{"formula": "rutile HfO2", "sg": "P42/mnm", "case": "(001) surface, 6.4 Å film", "xc": "vdW-DF-C09", "CBM depth below vacuum [eV]": 2.09, "observed": "HfO2 (phase not stated): electron affinity 2.7 eV"}
{"formula": "Al2Ba3Si2(010)", "sg": "Immm", "case": "d_slab = 5.0 Å", "xc": "GGA-PBE", "electronic density of states near the Fermi level (within about 0.2 eV) [states/eV per atom]": 0.565}
{"formula": "rock-salt PbTe", "sg": "Fm-3m", "case": "(110) surface, 9.1 Å film", "xc": "GGA-PBEsol", "surface energy per unit area [J m-2]": 0.32}
{"formula": "Zn3HgS2Se2", "sg": "Amm2", "case": "substitutional antimony on the sulfur site (Sb_S) (next to 4 Zn), doped with 12.5% antimony", "xc": "GGA-PBEsol", "calculated largest energy gap near the Fermi level [eV]": 0.421}
{"formula": "SnFe3", "case": "slab cut parallel to the (0001) plane, ~8 Å thick, outermost Sn replaced by Si", "xc": "GGA-PBEsol", "average nearest-neighbor distance ⟨d_NN⟩ [Å]": 2.462, "distance between the outermost atomic planes [Å]": 6.144, "nearest-neighbour separation between a substitutional atom and the host film [Å]": 2.522}
{"formula": "NaKSe(110)", "sg": "F-43m", "case": "d_slab = 10.3 Å", "xc": "PBE+D3(BJ)", "ionization potential (IP) [eV]": 3.47}
{"formula": "PtSnS2Se2", "sg": "Pm", "case": "isolated sheet, number of layers: 2", "xc": "r²SCAN+rVV10", "remark": "doubtful", "ionization potential (IP) [eV]": 5.57}
{"formula": "Sr3As4", "sg": "Fdd2", "xc": "r²SCAN", "average volume per atom [A^3/atom]": 28.8, "observed": "volume 28.30 Å³/atom (diffraction)"}
{"formula": "MnCdSe2", "sg": "R3m", "xc": "GGA-PBE", "average volume per atom [A^3/atom]": 27.7}
{"formula": "ZrSiC2", "sg": "R3m", "case": "neutral silicon self-interstitial (Si_i), 64-atom simulation cell, with respect to the elemental phases", "xc": "r²SCAN", "formation enthalpy [eV]": 1.57}
{"formula": "MoTiS4", "sg": "P-6m2", "case": "neutral titanium-on-molybdenum antisite defect (Ti_Mo), 24-atom simulation cell", "xc": "PBE+D3(BJ)", "electronic density of states near the Fermi level (within about 0.4 eV) [states/eV per atom]": 0.454}
{"formula": "Cu6SbAsSe8", "sg": "Amm2", "xc": "GGA-PBE", "enthalpy of formation [eV atom⁻¹]": -0.08}
{"formula": "In2GaAl2As5", "sg": "R3m", "case": "(11-20) surface, 6.2 Å film", "xc": "PET-OMAD-S+D3(BJ) (machine-learned potential)", "surface energy per unit area [J m-2]": 0.89}
{"formula": "MoTaS4", "sg": "P-6m2", "case": "As substituting for S (next to 3 Ta), 1 in 16", "xc": "optB88-vdW", "electronic density of states near the Fermi level (within about 0.4 eV) [states/eV per atom]": 0.371}
{"formula": "CSi4", "sg": "C2/m", "xc": "r²SCAN", "calculated bandgap energy [eV]": 0.00, "observed": "Si0.8C0.2 (alloy, amorphous): band gap 2.0 eV (film, plasma-deposited from SiH4 and C2H4)"}
{"formula": "BiLiMg(110)", "sg": "F-43m", "case": "d_slab = 9.2 Å", "xc": "BLYP", "remark": "doubtful: the cells may differ in a second way, such as a distortion that only some of them made, so their differences needn't come from the stated change", "calculated smallest direct gap [eV]": 0.993, "observed": "bulk BiLiMg (antifluorite type, F-43m): band gap 0.4 eV"}
{"formula": "SiGe5N8", "sg": "Cc", "case": "substitutional carbon on the nitrogen site (C_N) (site 6 of 8), site fraction 1/16", "xc": "r²SCAN", "total spin moment per cell [μ_B]": 1, "highest spin magnetic moment among all atomic sites [μ_B]": 0.474}
{"formula": "NbTaC", "sg": "P3m1", "case": "substitutional phosphorus on the carbon site (P_C), site fraction 1/9", "xc": "GGA-PBE", "remark": "doubtful: it includes the strain energy of another functional's geometry", "substitutional energy [eV]": 1.50}
{"formula": "InSe", "sg": "Pnnm", "case": "(010) surface, 16.6 Å film", "xc": "GGA-PBEsol", "average nearest-neighbor distance ⟨d_NN⟩ [Å]": 2.687, "z_max − z_min of the slab's atomic positions [Å]": 13.83, "shortest interatomic distance d_min [Å]": 2.647}
{"formula": "zinc telluride", "xc": "GLLB-SC", "calculated smallest direct gap [eV]": 1.962, "observed": "band gap 2.39 eV (2 K)"}
{"formula": "In4GaP4As", "sg": "Cm", "case": "neutral As-on-P antisite (site 1 of 4), 30-atom cell, from the pure elements", "xc": "LAK", "remark": "doubtful: it includes the strain energy of another functional's geometry", "formation enthalpy [eV]": 0.15}
{"formula": "dicesium tin hexaiodide double perovskite", "case": "neutral tin self-interstitial (Sn_i), 36-atom simulation cell", "xc": "GGA-PBEsol", "calculated largest energy gap near the Fermi level [eV]": 0.731, "calculated ε(lowest unoccupied) − ε(highest occupied) [eV]": 0.000}
{"formula": "SnSi2Ge3", "sg": "P3m1", "case": "substitutional antimony on the tin site (Sb_Sn), site fraction 1/4", "xc": "GGA-PBEsol", "remark": "doubtful", "substitutional energy [eV]": 0.52}
{"formula": "Ti2C", "sg": "C2/m", "xc": "GGA-PBE", "electronic density of states near the Fermi level (within about 0.4 eV) [states/eV per atom]": 0.646}